{"compound": "LaPbSbO6", "space_group": "P312", "system": "at 5 GPa", "method": "r²SCAN", "lattice constant a [Å]": 5.434, "unit-cell parameter c [Å]": 5.055, "density ρ [g/cc]": 7.244, "mean NN distance [Å]": 2.053, "shortest Pb–neighbor distance in the first coordination shell [Å]": 2.154, "longest Pb–neighbour distance in the first coordination sphere [Å]": 2.154}
{"compound": "M-type yttrium orthotantalate", "system": "+2% uniaxial strain along [100]", "method": "HSE06", "lattice constant a [Å]": 7.105, "lattice parameter b [Å]": 10.92, "unit-cell parameter c [Å]": 5.077, "density ρ [g/cc]": 7.509, "mean NN distance [Å]": 1.959, "shortest O–neighbor distance in the first coordination shell [Å]": 1.860, "measured": "YTaO4 (C2/c): b = 10.931 Å (powder X-ray diffraction, on the paper's own axes); unstrained YTaO4 (phase not stated): density 7.5 g/cm³ (Nb-activated phosphor)"}
{"compound": "RhAl3", "space_group": "Pm-3m", "method": "r²SCAN", "lattice constant a [Å]": 3.842, "density ρ [g/cc]": 5.383, "mean NN distance [Å]": 2.717}
{"compound": "monoclinic ZnMoO4 (zinc molybdenum oxide)", "space_group": "P21/c, #14", "system": "-1% biaxial strain in the (001) plane", "method": "r²SCAN", "lattice constant a [Å]": 5.950, "lattice parameter b [Å]": 10.14, "unit-cell parameter c [Å]": 11.86, "density ρ [g/cc]": 2.408, "mean NN distance [Å]": 1.785, "shortest Mo–neighbor distance in the first coordination shell [Å]": 1.760, "measured": "unstrained ZnMoO4 (P-1): density 4.34 g/cm³"}
{"compound": "trigonal Al3GaAs3Sb", "space_group": "P3m1, #156", "system": "-1.2% biaxial strain in the (0001) plane", "method": "HSE06", "lattice constant a [Å]": 4.044, "unit-cell parameter c [Å]": 13.57, "density ρ [g/cc]": 4.298, "mean NN distance [Å]": 2.480, "shortest Sb–neighbor distance in the first coordination shell [Å]": 2.570, "longest Sb–neighbour distance in the first coordination sphere [Å]": 2.657}
{"compound": "tetragonal Zn3Ni2Rh", "space_group": "P4/mmm, #123", "method": "r²SCAN", "lattice constant a [Å]": 2.923, "unit-cell parameter c [Å]": 8.534, "density ρ [g/cc]": 9.483, "mean NN distance [Å]": 2.495}
{"compound": "monoclinic SbNS2F6", "space_group": "C2/m, #12", "system": "at 2 GPa", "method": "r2SCAN+D3(BJ)", "lattice constant a [Å]": 9.389, "lattice parameter b [Å]": 6.158, "unit-cell parameter c [Å]": 5.170, "density ρ [g/cc]": 3.487, "mean NN distance [Å]": 1.770, "shortest F–neighbor distance in the first coordination shell [Å]": 1.890, "measured": "SbNS2F6 (C2/m): a = 9.74, b = 6.644, c = 5.334 Å (single crystal, 183.2 K, single-crystal X-ray diffraction, on the paper's own axes)"}
{"compound": "tetragonal Au5AgPt2", "space_group": "I4/mmm, #139", "method": "r²SCAN", "lattice constant a [Å]": 5.788, "unit-cell parameter c [Å]": 8.051, "density ρ [g/cc]": 18.26, "mean NN distance [Å]": 2.870, "shortest Ag–neighbor distance in the first coordination shell [Å]": 2.870, "longest Ag–neighbour distance in the first coordination sphere [Å]": 2.894}
{"compound": "trigonal Pt2Hf3SSe9", "space_group": "P3m1, #156", "method": "r2SCAN+rVV10", "lattice constant a [Å]": 3.718, "unit-cell parameter c [Å]": 29.57, "density ρ [g/cc]": 7.826, "mean NN distance [Å]": 2.588, "shortest Hf–neighbor distance in the first coordination shell [Å]": 2.550, "longest Hf–neighbour distance in the first coordination sphere [Å]": 2.675}
{"compound": "Ga2Al3N5", "space_group": "Imm2", "system": "at 20 GPa", "method": "r²SCAN", "lattice constant a [Å]": 3.045, "lattice parameter b [Å]": 15.22, "unit-cell parameter c [Å]": 4.294, "density ρ [g/cc]": 4.845, "mean NN distance [Å]": 1.848, "shortest N–neighbor distance in the first coordination shell [Å]": 1.833}
{"compound": "Y2O2Se", "space_group": "P-3m1", "system": "-2% uniaxial strain along [11-20]", "method": "r²SCAN", "lattice constant a [Å]": 3.832, "unit-cell parameter c [Å]": 6.838, "density ρ [g/cc]": 5.588, "mean NN distance [Å]": 2.402, "shortest Y–neighbor distance in the first coordination shell [Å]": 2.265, "longest Y–neighbour distance in the first coordination sphere [Å]": 2.287}
{"compound": "tetragonal Zn4MgSe2Te3", "space_group": "I-4m2, #119", "system": "-2.4% uniaxial strain along [001]", "method": "HSE06", "lattice constant a [Å]": 4.307, "unit-cell parameter c [Å]": 29.22, "density ρ [g/cc]": 5.065, "mean NN distance [Å]": 2.585, "shortest Mg–neighbor distance in the first coordination shell [Å]": 2.576, "longest Mg–neighbour distance in the first coordination sphere [Å]": 2.576}
{"compound": "wurtzite boron monophosphide", "system": "-3.6% uniaxial strain along [0001]", "method": "r²SCAN", "lattice constant a [Å]": 3.196, "unit-cell parameter c [Å]": 5.105, "density ρ [g/cc]": 3.072, "mean NN distance [Å]": 1.926, "shortest B–neighbor distance in the first coordination shell [Å]": 1.926, "longest B–neighbour distance in the first coordination sphere [Å]": 1.949, "measured": "unstrained BP (sphalerite, F-43m): density 2.9 g/cm³ (low-temperature form)"}
{"compound": "cubic Ni4RhTa", "space_group": "F-43m, #216", "method": "r²SCAN", "lattice constant a [Å]": 6.587, "density ρ [g/cc]": 12.05, "mean NN distance [Å]": 2.455, "shortest Rh–neighbor distance in the first coordination shell [Å]": 2.730, "longest Rh–neighbour distance in the first coordination sphere [Å]": 2.852}
{"compound": "In2AlP3", "space_group": "P-3m1", "method": "r²SCAN", "lattice constant a [Å]": 3.782, "unit-cell parameter c [Å]": 9.282, "density ρ [g/cc]": 5.048, "mean NN distance [Å]": 2.641, "shortest Al–neighbor distance in the first coordination shell [Å]": 2.567, "longest Al–neighbour distance in the first coordination sphere [Å]": 2.567}
{"compound": "tetragonal ZnSe (zinc(II) selenide)", "space_group": "P42/mnm, #136", "method": "r²SCAN", "lattice constant a [Å]": 6.889, "unit-cell parameter c [Å]": 4.029, "density ρ [g/cc]": 5.014, "mean NN distance [Å]": 2.428, "measured": "ZnSe (F-43m): density 5.27 g/cm³ (Irtran 4)"}